Computed values

| crystal | symmetry | functional | mean atomic volume [A^3/atom] | experiment |
|---|---|---|---|---|
| CaYCo4 | F-43m | r²SCAN | 15.5 | - |
| C1 Fe1 Ni2 Zn1 | P4/mmm, tetragonal | r²SCAN | 10.7 | - |
| Co1 F8 H2 Na2 | C2/m, monoclinic | r2SCAN+U | 10.6 | - |
| Ho1 Na3 Pm2 Se6 | C2/m, monoclinic | r2SCAN+rVV10 | 25.9 | - |
| Ge1 Pt1 S1 | P2₁3, cubic | r²SCAN | 17.1 | - |
| C₁₆H₁₁F₃N₂O₃ | P-1, triclinic | r2SCAN+rVV10 | 9.7 | - |
| P3 Ra1 | C2/m, monoclinic | r2SCAN+rVV10 | 26.0 | - |
| C16H17NO5 | P-1 | r2SCAN+rVV10 | 8.7 | - |
| Al1 Co6 Ge1 | P4/mmm, tetragonal | r²SCAN | 11.3 | - |
| Ni6Au2NS | R-3m | r²SCAN | 12.2 | - |
| monazite-type europium phosphate | - | r²SCAN | 11.9 | volume 11.57 Å³/atom (diffraction) |
| Na1 Te8 V5 | Cm, monoclinic | r2SCAN+rVV10 | 25.8 | - |
| Se4 Y2 Yb1 | Pnma, orthorhombic | r2SCAN+rVV10 | 26.1 | - |
| As1 Ca1 Cl1 Yb1 | R3m, rhombohedral | r2SCAN+rVV10 | 25.1 | - |
| Br4 Fr2 Mn1 | P2₁/m, monoclinic | r2SCAN+U+rVV10 | 39.4 | - |
| Al1 O3 Rh1 | P6₃/mmc, hexagonal | r²SCAN | 9.9 | - |